DFT results

Calculations on TiTaC2 (P4/mmm) with WC yield a DOS within ~0.2 eV of EF of 0.294 states/eV per atom and a mean Fermi speed of 6.822 10⁵ m/s.

With DFT (r2SCAN), we obtain for ordered Hf0.25Ti0.75Si (Pmn2_1) (Pmn21 ordering, 20% unlike pairs) a ΔHf of -0.81 eV/atom.

Calculations on InScO3 (Cm) with mBJ yield a mh* (harmonic average over directions) of 3.362 m0.

Calculations on HfSn3O8 (C2/m) with DFT (r2SCAN) yield a calculated smallest direct gap of 2.324 eV.

With GW (G0W0@PBEsol), we obtain for ordered Hf0.5Zr0.5O2 (I-4m2) a calculated smallest direct gap of 6.238 eV.

With DFT (LDA), we obtain for 1T-TiSe2 a volume per atom of 20.3 Å^3/atom. Experiment gives TiSe2 (P-3m1) a volume of 21.80 Å³/atom (diffraction).

With DFT-PBEsol, we obtain for ordered Cd0.5Zn0.5S (P3m1) (ε_[0001] = +2%, uniaxial) a volume per atom of 22.0 Å^3/atom.

Calculations on SnSiO4 (C2) (at 3 GPa) with SevenNet-l3i5 (machine-learned potential) yield a volume per atom of 16.2 Å^3/atom.

Calculations on a nanosheet of ZrS2 with DFT-PBEsol yield an E_vac − E_CBM of 5.34 eV.

With DFT-PBEsol, we obtain for Li2CaSiO4 (I-42m) (at 7.5 gigapascals) a calculated band gap of 5.81 eV.

Calculations on TaSi2CGe2 (P3m1) with DFT-PBE yield a DOS within ~0.4 eV of EF of 0.387 states/eV per atom.

Calculations on rhombohedral perovskite BiAlO3 (-0.75% biaxial strain parallel to (0001)) with DFT (LDA) yield an electron band mass of 0.36 m0.

With DFT-PBE, we obtain for half-Heusler LaPtBi a density of 10.64 g/cc, a ⟨dNN⟩ of 3.019 Å, an a-axis lattice constant of 6.972 Å and an average La-site bond length (4 nearest neighbors) of 3.019 Å. In experiments on it, a = 6.867 Å.

Calculations on W2Ni3Co3 (Amm2) with PET-OMat-S (machine-learned potential) yield a volume per atom of 11.7 Å^3/atom.

Calculations on NiCr2Se4 (Fd-3m) with TPSS (remark: doubtful) yield a DOS within ~0.4 eV of EF of 0.537 states/eV per atom, a spin polarization near EF of 60.85 % and a maximum site-projected spin moment of 2.782 Bohr magnetons.

With DFT-PBEsol, we obtain for IrPtSi2 (Pmn2_1) (ε_[010] = -1.5%, uniaxial) a DOS within ~0.2 eV of EF of 0.128 states/eV per atom, an E_strained − E_unstrained of 4.042 meV per atom and an applied uniaxial stress (σ > 0 for tension) of -6.040 GPa.

Calculations on WGeSn (C2/m) with DFT-PBEsol yield a DOS within ~0.2 eV of EF of 0.345 states/eV per atom.

With DFT-PBE, we obtain for ordered AlAs0.5P0.5 (P3m1) a calculated band gap of 1.71 eV.

Calculations on TiSn2S4Se2 (P-3m1) (+0.8% biaxial strain parallel to (0001)) with PBE+D3(BJ) yield a relative change in the (0001) interplanar spacing of -0.587 %.

With DFT (r2SCAN), we obtain for ordered InP0.5Sb0.5 (R3m) (at 8 gigapascals) a volume per atom of 27.0 Å^3/atom.

With DFT (r2SCAN), we obtain for Mg2SnSiN4 (I-4) (ε_[001] = +1.6%, uniaxial) a volume per atom of 12.2 Å^3/atom.

Calculations on Ge3HfO8 (C2/m) with TPSS yield a calculated band gap of 2.25 eV.

With DFT (LDA), we obtain for VSe2 (P-3m1) (remark: not the ground state; doubtful) a magnetic moment of 0.00 μ_B/atom.

With HSE06@PBE, we obtain for SnGeSi2O8 (C2) a calculated band gap of 5.34 eV.

With DFT-PBE, we obtain for SrAl2HfO6 (P4/mmm) a calculated smallest direct gap of 2.749 eV.

With DFT-PBEsol, we obtain for Pd2Ag7Cu3Sn4 (Pm) a DOS within ~0.4 eV of EF of 0.312 states/eV per atom.

Calculations on LuBi2O4Cl (P4/mmm) with DFT-PBE yield a bulk modulus B0 of 68 GPa.

Calculations on a sheet of HfTe2I2 with DFT (r2SCAN) yield an E_vac − E_CBM of 4.11 eV.

Calculations on Pt4GePb (P-6m2) with DFT (r2SCAN) yield a volume per atom of 16.9 Å^3/atom.

Calculations on NbMoS2Se2 (P-6m2) (+3% biaxial strain parallel to (0001)) with rev-vdW-DF2 yield a DOS within ~0.2 eV of EF of 0.533 states/eV per atom, an E_strained − E_unstrained of 22.53 meV per atom and a ⟨σ∥⟩ (tension positive) of 5.951 GPa.

Calculations on MgTiO3 (C2/m) (+1% biaxial strain parallel to (001)) with DFT-PBE yield a mh* (harmonic average over directions) of 2.824 m0, an E_strained − E_unstrained of 0.935 meV per atom and a ⟨σ∥⟩ (tension positive) of 1.586 GPa.

With DFT-PBEsol, we obtain for LaCo2As2 (I4/mmm) (+3% biaxial strain parallel to (001)) a relative change in the (001) interplanar spacing of -3.401 %.